Calculated properties

rev-vdW-DF2 gives the neutral Sc vacancy (V(Sc)) in O3-NaScO2 [R-3m] (28-atom supercell) a total spin magnetic moment of the cell of 3 Bohr magnetons and a largest local spin magnetic moment μ_spin of 0.301 Bohr magnetons.
PBE+D3(BJ) gives alpha′-Ga2S3 [Cc] a bulk modulus K of 41 GPa. Experiment gives it a bulk modulus of 49 GPa (powder, high-pressure X-ray diffraction data of Lai et al.).
PBEsol gives Ti2Al5 [R-3m] a lattice parameter along the a axis of 2.878 Å and a cell length c of 48.07 Å.
r²SCAN gives ZnSnAsP [Cc] an electron effective mass of 0.06 m_e.
PBE gives La2ScAlO6 [R-3] a one-third of the trace of the high-frequency dielectric tensor of 4.913, an orientationally averaged refractive index in the long-wavelength limit of 2.216 and a refractive index difference ne − no of -0.072.
PBEsol predicts that a neutral O interstitial in marcasite-type RuAs2 [Pnnm] (24-atom cell, Ru-rich) has a formation energy E_f of 0.44 eV.
PBEsol predicts that a substitutional Zn impurity at the Al site (Zn(Al)) (next to 4 Al, 2 Cu and 6 Ti) in Ti2CuAl3 [Cm] (5.56% Zn-doped) has a density of electronic states g(E) within roughly 0.4 eV on either side of the Fermi level of 0.737 states/eV per atom.
PBE gives the (010) TaNbC2 surface [R-3m] (d_slab = 9.4 Å) a density of electronic states g(E) within roughly 0.2 eV on either side of the Fermi level of 0.373 states/eV per atom.